Formula  Symmetry  System  Functional  Remark  Result  observed
HfO2  -  sheet  revPBE  -  CBM depth below vacuum 2.98 eV  -
rhombohedral VHfCN  R3m  -  PBE  -  theoretical bandgap energy 0.00 eV  -
cubic HfPtSi  F-43m  -  r²SCAN  -  E$_{f}$ -1.11 eV per atom  -
tetragonal HfGeO$_{4}$ (hafnium germanate)  P-4m2  P = 5 GPa  HSE06@PBE  -  theoretical E$_{g}$ (direct) 2.752 eV  -
orthorhombic Pb$_{2}$SbVO$_{6}$  Amm2  +1% uniaxial deformation along [010]  PBEsol  -  a 8.041 angstrom; unit cell dimension b 5.683 angstrom; c-axis length 5.671 angstrom; D$_{calc}$ 8.756 g cm⁻³; average nearest-neighbor distance ⟨d$_{NN}$⟩ 2.062 angstrom; shortest O nearest-neighbour distance 1.928 angstrom  -
NaCl-type lanthanum monoarsenide  -  -  PBE  doubtful  electronic density of states near the Fermi level (within about 0.2 eV) 0.090 states/eV per atom  -
hexagonal MgGa$_{2}$SiO$_{6}$  P-6m2  P = 4.5 GPa  PBE  -  a 3.170 angstrom; c-axis length 11.60 angstrom; D$_{calc}$ 4.736 g cm⁻³; average nearest-neighbor distance ⟨d$_{NN}$⟩ 1.825 angstrom; shortest Ga nearest-neighbour distance 1.933 angstrom; distance from gallium to the furthest atom in its first coordination sphere 1.933 angstrom  -
3C-SiC  F-43m  +3.6% shear strain between [001] and [110]  r²SCAN  -  harmonic mean of the directional hole effective masses 0.500 mₑ; ΔE vs. the undeformed cell 10.91 meV/atom; shear stress τ 9.393 GPa  unstrained SiC (3C, F-43m): hole mass 0.45 m_e
In2GaP3  Imm2  -  LDA  -  atomic volume 23.1 Å³/atom  -
alpha-magnesium metal  -  (11-20) plane strained biaxially by -2.4%  PBEsol  doubtful  ΔE vs. the undeformed cell 5.762 meV/atom  -
monoclinic AlGaV$_{2}$Se$_{8}$  C2  (001) plane strained biaxially by -0.75%  PBEsol  -  ΔE vs. the undeformed cell 0.432 meV/atom; average in-plane stress (tensile positive) -0.373 GPa  -
trigonal CdGe$_{2}$Br$_{6}$  P-3m1  -  LDA  -  shear modulus (VRH average) 11.22 GPa; VRH-averaged elastic modulus E 29.08 GPa; elastic tensor component C$_{11}$ 51.89 GPa; elastic tensor component C$_{12}$ 18.23 GPa; elastic tensor component C$_{13}$ 13.70 GPa  -
cubic perovskite potassium niobium oxide  -  -  PBE  doubtful: it includes the strain energy of another functional's geometry  E$_{f}$ -2.50 eV per atom  KNbO3 (orthorhombic perovskite, Amm2): formation enthalpy -2.769 eV/atom (powder, 298 K, oxide melt solution calorimetry with thermochemical cycle)
Bi$_{5}$SbTe$_{9}$  -  2D sheet, -0.5% in-plane biaxial strain  PBEsol  -  CBM depth below vacuum 4.35 eV  -
delta-tantalum mononitride  -  -  PET-MAD-S 1.6 (machine-learned potential)  without LO-TO splitting  ω$_{max}$(Γ) 401 cm^-1  -
orthorhombic YAl$_{3}$InN$_{5}$  Imm2  -  MACE-MPA-0 (machine-learned potential)  -  frequency of the lowest Γ-point optical mode (negative values denote imaginary frequencies) -233.7 cm^-1  -